tetragonal Ni3Cu3Al2 (P-4m2) (-1.5% biaxial strain in the (110) plane) was studied in DFT (r2SCAN), where its calculated energy gap equals 0.0 eV.
GeSi2 (C2/m) was studied in DFT-PBEsol, where its cell parameter a equals 20.27 Å, its lattice constant b equals 3.901 Å, its cell length c equals 6.756 Å, its density equals 3.397 g/cm3, its average nearest-neighbor distance equals 2.374 Å and its lattice angle β of the conventional cell equals 109.4 deg.
monoclinic NaFeO2 (C2/m) was studied in LAK, where its net spin moment equals 0.0 Bohr magnetons per atom. As measured, NaFeO2 (R-3m) has a saturation moment per atom of 1.25 μB (in a saturating field, pulsed-field magnetization to 25 T).
double perovskite Eu2HoTaO6 was studied in PBE+U, where its mean atomic volume equals 14 Å³/atom.
Li3Te4TaO12 (P1) (-2.25% biaxial strain in the (001) plane) was studied in DFT-PBE, where its longest center-to-vertex distance in the Li coordination polyhedron equals 2.074 Å and its perpendicular strain ε⊥ along the (001) normal equals 1.526 %.
monoclinic ordered MgGe0.5Sn0.5N2 (Pc) (+2% biaxial strain in the (001) plane, other dimensions held) was studied in MACE-MPA-0 (machine-learned potential), where its strain energy equals 9.595 meV per atom and its avg. in-plane stress (+ = tension) equals 5.557 GPa.
Within DFT (r2SCAN), a nanosheet of MgO is found to have a formation energy of -2.5 eV atom⁻¹.
Within DFT-PBE, trigonal PbCdTe2 (P3m1) (at 1 GPa) is found to have a conduction-band effective mass of 0.29 m₀.
cubic Cs2InYBr6 (Fm-3m) was studied in DFT-PBE (remark: without LO-TO splitting), where its maximum zone-center phonon frequency (no LO-TO splitting) equals 184 cm-1.
Within PET-OMAD-S (machine-learned potential), monoclinic ScRh6C2Se2 (Pm) is found to have a formation energy of -0.2 eV atom⁻¹.
Within DFT-PBE, cubic perovskite SrTiO3 (remark: without LO-TO splitting) is found to have a maximum zone-center phonon frequency (no LO-TO splitting) of 511 cm-1. In the lab, it shows a highest zone-centre phonon of 546 cm⁻¹ (cubic perovskite, earlier experimental reports).
rhombohedral InGaO3 (R3c) (+3% biaxial strain in the (0001) plane) was studied in DFT-PBEsol, where its softest optical mode frequency at q = 0 (negative if unstable) equals 127.4 cm-1, its one-third of the trace of the high-frequency dielectric tensor equals 5.145 and its long-wavelength refractive index n∞ averaged over polarisation directions equals 2.268.
Within DFT-PBE, rhombohedral Pb3CdS4 (R-3m) (+2% biaxial strain in the (0001) plane) is found to have a hole effective mass mh* harmonically averaged over directions of 0.329 m₀, a strain energy of 5.061 meV per atom and an avg. in-plane stress (+ = tension) of 1.634 GPa.
trigonal WZrS2Se2 (P3m1) was studied in DFT (LDA) (remark: doubtful), where its density of states within about 0.2 eV of the Fermi energy equals 0.199 states/eV per atom.
BaLi2 (P6/mmm) was studied in PBE+D3, where its softest optical mode frequency at q = 0 (negative if unstable) equals 154.2 cm-1.
rhombohedral PbSnBr6 (R3) was studied in PET-OMat-S+D3(BJ) (machine-learned potential), where its bulk elastic modulus equals 12 GPa.
monoclinic ordered Mg0.5Zn0.5Se (Cm) (-0.8% biaxial strain in the (100) plane) was studied in DFT (r2SCAN), where its hole effective mass mh* harmonically averaged over directions equals 0.458 m₀, its strain energy equals 0.941 meV per atom and its avg. in-plane stress (+ = tension) equals -0.725 GPa.
Within SevenNet-0 (machine-learned potential), MoTiSe3Te (P21/m) (remark: doubtful: it includes the strain energy of another functional's geometry) is found to have a formation energy of -0.8 eV atom⁻¹.
Within DFT-PBEsol, cubic V4CN3 (Pm-3m) is found to have a bulk elastic modulus of 341 GPa.
hexagonal SbVS4 (P-6m2) (spins alternating (0001) planes) was studied in DFT (LDA), where its net spin moment equals 0.0 Bohr magnetons per atom.
Within DFT-PBEsol, cubic perovskite AgNbO3 is found to have an energy per atom referenced to the Cmcm structure of 31.07 meV per atom.
hexagonal Mg5Ni9P7 (P-6) was studied in DFT-PBE, where its maximum local spin moment equals 0.000 μB.
ZrHf7Si8 (Pmmm) (at 4 GPa) was studied in DFT (r2SCAN), where its longest center-to-vertex distance in the Zr coordination polyhedron equals 3.022 Å and its ΔV/V equals -3.858 %.
Within WC, orthorhombic ordered Ga0.25Al0.75 (Cmmm) is found to have an elastic Debye temperature θD of 318.1 K.
tetragonal ordered In0.5Al0.5P (P-4m2) (-1% uniaxial strain along [001]) was studied in DFT-PBEsol (remark: without LO-TO splitting), where its maximum zone-center phonon frequency (no LO-TO splitting) equals 415 cm-1.
orthorhombic NaTaO3 (Pnma) was studied in HSE06@PBE, where its calculated energy gap equals 4.4 eV. Experimentally, NaTaO3 (Pnma) has a band gap of 4.0 eV (orthorhombic perovskite).
Within HSE06@PBE, monoclinic ordered In0.4Al0.6As (C2) (+1% biaxial strain in the (001) plane) is found to have a calculated minimum direct band gap of 1.339 eV.
tetragonal Sr2HfRuO6 (I4/m) (+1.12% shear strain between [110] and [001]) was studied in DFT-PBE, where its maximum local spin moment equals 1.402 μB.
tetragonal MnFeCo3Ni3 (P-4m2) was studied in DFT-PBEsol, where its net spin moment equals 1.4 Bohr magnetons per atom.
Within bond-order (force field), cubic CdSe (F-43m) (-1.5% uniaxial strain along [001]) is found to have a mean atomic volume of 28 Å³/atom. In the lab, unstrained CdSe (P63mc) shows a volume of 28.05 Å³/atom (diffraction).
Within revPBE+D3(BJ), a sheet of GaS (+1.6% uniaxial strain in its plane, at right angles to a shortest lattice vector) is found to have a softest optical mode frequency at q = 0 (negative if unstable) of 66.12 cm-1.
dwornikite (H2NiSO5) (-1% uniaxial strain along [001]) was studied in SevenNet-0 (machine-learned potential), where its mean atomic volume equals 10 Å³/atom. Experimentally, unstrained H2NiSO5 (C2/c) has a volume of 9.52 Å³/atom (273 K, diffraction).